Computed values

1. ordered Rb₀.₅Li₀.₅Br [Immm, orthorhombic], uniaxial [100] strain of +0.75%: DFT (r2SCAN) (remark: without LO-TO splitting) ω_max(Γ) 369 cm^-1
2. SrGaAlTeSe₃ [Aem2, orthorhombic], lattice fixed to that of SrInAlTeSe₃: DFT (r2SCAN) (remark: without LO-TO splitting) ω_max(Γ) 377 cm^-1
3. LiScAuAl [F-43m, cubic]: DFT (LDA) (remark: without LO-TO splitting) ω_max(Γ) 382 cm^-1
4. Na₂MgSiSe₄ [I-42m, tetragonal], lattice fixed to that of Na₂CdSiSe₄: DFT-PBEsol (remark: without LO-TO splitting) ω_max(Γ) 405 cm^-1
5. Mn₃FeNi₂ [P4/mmm, tetragonal]: MEAM (force field) (remark: doubtful: it relaxed to a cell whose proportions differ from the given one's by over 8%; without LO-TO splitting) ω_max(Γ) 302 cm^-1
6. PdSe₂F [C222₁, orthorhombic], uniaxial [100] strain of +2%: MACE-MPA-0 (machine-learned potential) (remark: without LO-TO splitting) ω_max(Γ) 293 cm^-1
7. ordered Sn₀.₅Ge₀.₅S₀.₇₅Se₀.₂₅ [Cm, monoclinic], (001) plane strained biaxially by -2%: DFT-PBEsol (remark: without LO-TO splitting) ω_max(Γ) 230 cm^-1
8. rock-salt barium oxide: DFT-PBEsol (remark: without LO-TO splitting) ω_max(Γ) 78 cm^-1; vs measured: highest zone-centre phonon 146 cm⁻¹ (infrared TO mode)
9. C40 CrSi2 [P6222], +4.5% uniaxial strain along [11-20], other dimensions held: DFT (r2SCAN) (remark: without LO-TO splitting) ω_max(Γ) 476 cm^-1; vs measured: unstrained CrSi2 (P6422): highest zone-centre phonon 456 cm⁻¹ (single crystal, 295 K, circularly polarised Raman)
10. SrNi₂F₆ [P-31m, trigonal]: DFT-PBEsol (remark: without LO-TO splitting) ω_max(Γ) 456 cm^-1
11. Mg₂PtO₄ [Cmmm, orthorhombic]: DFT-PBEsol (remark: without LO-TO splitting) ω_max(Γ) 586 cm^-1
12. ordered GaP₀.₈Sb₀.₂ [Imm2, orthorhombic], (100) plane strained biaxially by +0.5%: hybrid DFT (HSE06) (remark: without LO-TO splitting) ω_max(Γ) 380 cm^-1
13. Ba₃SnO₄ [I4/mmm, tetragonal]: PET-MAD-S 1.6 (machine-learned potential) (remark: without LO-TO splitting) ω_max(Γ) 519 cm^-1
14. GdNi₂B₂C (gadolinium nickel borocarbide) [I4/mmm, tetragonal]: hybrid DFT (HSE06) (remark: without LO-TO splitting) ω_max(Γ) 1305 cm^-1
15. In₂Ti₂O₇ [C2/m, monoclinic], (001) plane strained biaxially by -2%: DFT-PBEsol (remark: without LO-TO splitting) ω_max(Γ) 889 cm^-1
16. La₆MoO₁₂ [R-3, rhombohedral]: MACE-MPA-0 (machine-learned potential) (remark: without LO-TO splitting) ω_max(Γ) 667 cm^-1